Calculated properties

| Crystal | Space group | Case | Functional | Result | observed |
|---|---|---|---|---|---|
| V3MnLi4O8 | #12 | - | r2SCAN+U shifted to the HSE06 gap | refractive index at 589 nm for light polarized along a 1.97; refractive index at 589 nm normal to the ab plane 2.20; refractive index at 589 nm for light polarized along b 2.53 | - |
| C15H10Br2ClHgN3O | #2 | - | r2SCAN+rVV10 | Hg 5d orbital occupancy per atom 9.9; occupied Hg 5d band center relative to the valence band maximum -6.33 eV; C 2p orbital occupancy per atom 2.6; occupied C 2p band center relative to the valence band maximum -5.32 eV; O 2p orbital occupancy per atom 4.6; occupied O 2p band center relative to the valence band maximum -3.74 eV | - |
| Rh12Y2As7 | #147 | - | r2SCAN | nearest-neighbour bond length d(Rh–As) 2.40 angstrom; nearest-neighbour bond length d(Y–As) 3.07 angstrom | - |
| ordered Ti5Ge1.5Si1.5 | #189 | - | r2SCAN | cell volume per atom 15.7 Å³/atom | - |
| FePd2Au2 | I4/mmm | - | r2SCAN | cell volume per atom 15.6 Å³/atom | - |
| Na2Mn3PuS6 | C2/m | - | r2SCAN | electron effective mass at 18° from c* 5.0 m_0; effective mass of electrons at an angle of 18° to the crystallographic a axis 8.5 m_0; electron mass parallel to the b-axis 27 m_0 | - |
| TaTlKCl6 | #163 | - | r2SCAN+rVV10 | nearest-neighbour bond length d(Ta–Cl) 2.41 angstrom; nearest-neighbour bond length d(K–Cl) 3.11 angstrom; nearest-neighbour bond length d(Tl–Cl) 3.16 angstrom | - |
| FeLiRbBr4 | #82 | - | r2SCAN+U+rVV10 | electric field gradient Vzz at Rb 1.76 ×10²¹ V/m²; quadrupole asymmetry parameter for rubidium 0.00; magnitude of the Rb quadrupole coupling constant 5.68 MHz; maximum rubidium nuclear quadrupole resonance (NQR) frequency 2.84 MHz; electric field gradient Vzz at Li 0.047 ×10²¹ V/m²; quadrupole asymmetry parameter for lithium 0.00 | - |
| CeLiClF4 | #12 | - | r2SCAN | electric field gradient Vzz at Cl -4.21 ×10²¹ V/m²; quadrupole asymmetry parameter for chlorine 0.86; magnitude of the Cl quadrupole coupling constant 8.32 MHz; maximum chlorine nuclear quadrupole resonance (NQR) frequency 4.64 MHz | - |
| C10H13NO4 | #2 | - | r2SCAN+rVV10 | N 2p orbital occupancy per atom 3.8; occupied N 2p band center relative to the valence band maximum -5.09 eV | - |
| Fe4O5 | #63 | - | r2SCAN+U | shear modulus 65.4 GPa; elastic modulus 176 GPa; negative ratio of transverse to axial strain 0.34; density ρ 5.58 g/cc; bulk modulus under hydrostatic loading 187 GPa; Ranganathan–Ostoja-Starzewski anisotropy index 1.2 | bulk modulus = 201 GPa (high-pressure Fe4O5, powder, 300 K, synchrotron XRD in diamond-anvil cell) |
| Ga7Cu5Mg | #44 | - | r2SCAN | interband contribution to ε2 at 3 eV 13; interband contribution to ε2 at 5 eV 5.7 | - |
| Rh2Sr3O9 | #167 | - | r2SCAN | hole effective mass in the ab plane 9.4 m_0; hole effective mass along c 2.5 m_0 | - |
| Pa2EuBa3O9 | #5 | - | r2SCAN | cell volume per atom 17.5 Å³/atom | - |
| InRh2Gd | #123 | - | r2SCAN | R(450 nm) 45 %; R(550 nm) 55 %; R(633 nm) 57 %; R(650 nm) 57 % | - |
| C16H16N6O12 | #2 | - | r2SCAN+rVV10 shifted to the HSE06 gap | threshold energy for direct absorption of 1 per micrometer 3.82 eV; computed absorption threshold measured from the band-gap energy 0.41 eV; threshold energy for direct absorption of 10 per micrometer 4.44 eV; optical absorption coefficient for vertical transitions at a wavelength of 589 nm 0.00 per μm; η_max of an ideal 0.5 μm thick solar cell (direct transitions only) 0.8 % | - |
| RuMnBa2O6 | #12 | - | r2SCAN+U | density ρ 6.56 g/cc | - |
| ZnAu6Ba2Si | #225 | - | r2SCAN | density ρ 10.5 g/cc | - |
| Sr2FeWO6 | P-1 | - | r2SCAN+U shifted to the HSE06 gap | zero-frequency electronic refractive index 2.23; ε∞ 4.95; real part of the complex refractive index at 589 nm 2.51; long-wavelength birefringence 0.053; optical anisotropy Δn (589 nm) 0.217; threshold energy for direct absorption of 1 per micrometer 2.20 eV | - |
| Tl2FrIF2 | #11 | - | r2SCAN+rVV10 | computed VBM–CBM gap 3.38 eV | - |
| V6CrRh | Cmmm | - | r2SCAN | net magnetization 0.00 μB per atom | - |
| Rh6In5Ga | Cmmm | - | r2SCAN | mean atoms-in-molecules (AIM) charge on Rh -0.68 e; mean atoms-in-molecules (AIM) charge on In 0.70 e; mean atoms-in-molecules (AIM) charge on Ga 0.57 e | - |
| RhTaP | #62 | - | r2SCAN | interband contribution to ε2 at 0.5 eV 46; interband contribution to ε2 at 0.75 eV 25; interband contribution to ε2 at 1 eV 22; interband contribution to ε2 at 1.25 eV 22; interband contribution to ε2 at 1.5 eV 20; interband contribution to ε2 at 2 eV 23 | - |
| PaCsSb2 | #166 | - | r2SCAN+rVV10 | electric field gradient Vzz at Cs -11.1 ×10²¹ V/m²; quadrupole asymmetry parameter for cesium 0.00; magnitude of the Cs quadrupole coupling constant 0.922 MHz; maximum cesium nuclear quadrupole resonance (NQR) frequency 0.198 MHz; electric field gradient Vzz at Pa 13.4 ×10²¹ V/m²; quadrupole asymmetry parameter for protactinium 0.00 | - |
| TiMnLiO4 | #15 | - | r2SCAN+U | Curie-Weiss temperature θCW -51 K | - |
| InTiSc2C | #123 | - | r2SCAN | magnitude of the Ti quadrupole coupling constant 83.4 MHz; maximum titanium nuclear quadrupole resonance (NQR) frequency 17.9 MHz; electric field gradient Vzz at In -3.80 ×10²¹ V/m²; quadrupole asymmetry parameter for indium 0.03; magnitude of the In quadrupole coupling constant 70.9 MHz; maximum indium nuclear quadrupole resonance (NQR) frequency 11.8 MHz | - |
| Hf4C2S | #166 | - | r2SCAN | computed VBM–CBM gap 0.00 eV | - |
| Cu3Pt12Fe | #123 | - | r2SCAN | magnitude of ms(Fe) with SOC 3.54 Bohr magnetons; net spin magnetic moment including spin–orbit interaction 4.61 μB per formula unit | - |
| TiNb6Rh | Cmmm | - | r2SCAN | volume-normalised absorption cross-section of a small spherical particle in water over 400–700 nm 12 μm²/μm³; volume-normalised absorption cross-section of a small spherical particle in water over 700–1350 nm 2.9 μm²/μm³ | - |
| ScYSb | #139 | antimony-121 Mössbauer spectra | r2SCAN+rVV10 | δ(Sb) relative to InSb 2.05 mm/s; signed quadrupole coupling constant (QCC) of Sb -0.76 mm/s; electric field gradient Vzz at Sb 1.73 ×10²¹ V/m²; quadrupole asymmetry parameter for antimony 0.00 | - |
| Ru5Zr2ScSi2 | #127 | - | r2SCAN | magnitude of the Zr quadrupole coupling constant 17.7 MHz; maximum zirconium nuclear quadrupole resonance (NQR) frequency 4.78 MHz; electric field gradient Vzz at Si 0.82 ×10²¹ V/m²; quadrupole asymmetry parameter for silicon 0.12 | - |
| Al12PdSc3 | #123 | - | r2SCAN | L* 84; a* value -1; b* 2; chroma in the CIE L*a*b* colour space 2 | - |